wurtzite ZnS (space group P63mc), started as wurtzite by Stillinger-Weber (force field) -> average volume per atom 19.7 A^3/atom [experiment: volume 19.81 Å³/atom (diffraction)]
Cd2Hg2SeSTe2 (space group Pmm2), -1.5% biaxial strain in the (010) plane by Stillinger-Weber (force field) -> average volume per atom 29.4 A^3/atom
PbSnSe$_{3}$ (space group R3m) by rev-vdW-DF2 -> density 6.860 g/cm^3, average nearest-neighbor distance ⟨d$_{NN}$⟩ 2.815 Å, unit cell dimension a 4.038 Å, lattice parameter c 28.94 Å, mean first-shell distance at the Se site 2.954 Å
ordered Hf$_{0.5}$Zr$_{0.5}$O$_{2}$ (space group I-4m2) by r2SCAN meta-GGA -> compression modulus 191 GPa
ordered Ge$_{0.5}$Si$_{0.5}$O$_{2}$ (space group C2), +2.4% (001) biaxial strain, out-of-plane dimension fixed by GLLB-SC -> computed energy gap 7.62 eV
ordered Na$_{0.5}$Li$_{0.5}$BaAs (space group P-62m) by DFT (PBE) -> computed energy gap 0.67 eV
Cr$_{3}$Fe$_{3}$Ni$_{2}$C$_{2}$ (space group P-4m2), ε_[110] = -1.6%, uniaxial by DFT (PBEsol) (remark: doubtful) -> total magnetic moment per atom 0.58 μ_B/atom
Mn$_{4}$NiZn$_{5}$ (space group Cmmm), (001)-plane biaxial strain: +3% by DFT (PBEsol) -> largest Mn–ligand distance in the first coordination shell 3.162 Å, strain perpendicular to the (001) plane -4.347 %
AgLiMnS2 (space group I-4m2), on the lattice of AgLiZnS2 by DFT (PBEsol) -> electronic density of states near the Fermi level (within about 0.2 eV) 0.327 states/eV per atom, spin polarization ratio near the Fermi energy 22.89 %, largest local magnetic moment (spin contribution) 3.882 μB
CoCuAl$_{4}$ (space group P4/mmm), in the IrCuAl$_{4}$ lattice by DFT-LDA -> computed energy gap 0.00 eV
Li$_{4}$InVO$_{6}$ (space group Cm), (001)-plane biaxial strain: +0.5% by DFT (PBE) -> average volume per atom 12.2 A^3/atom
NbW2TaSi5 (space group Cm) by PET-OMat-S (machine-learned potential) -> average volume per atom 15.0 A^3/atom
L10 NiFe (space group P4/mmm), -0.75% biaxial strain in the (001) plane by DFT (PBEsol) -> average volume per atom 10.8 A^3/atom [experiment: unstrained NiFe (P4/mmm): volume 11.49 Å³/atom (diffraction)]
ordered Ba$_{0.5}$Sr$_{0.5}$Au$_{5}$ (space group P6/mmm), ε_[0001] = +1.6%, uniaxial by PBEsol+D3(BJ) (remark: doubtful: it includes the strain energy of another functional's geometry) -> strain energy per atom 4.517 meV/atom
β-Sn-type InSb by PBE+D3(BJ) -> average volume per atom 27.0 A^3/atom [experiment: InSb (F-43m): volume 33.98 Å³/atom (diffraction)]
TiO2 (space group P6222) by MS2 -> average volume per atom 20.2 A^3/atom [experiment: TiO2 (P42/mnm): volume 10.38 Å³/atom (diffraction)]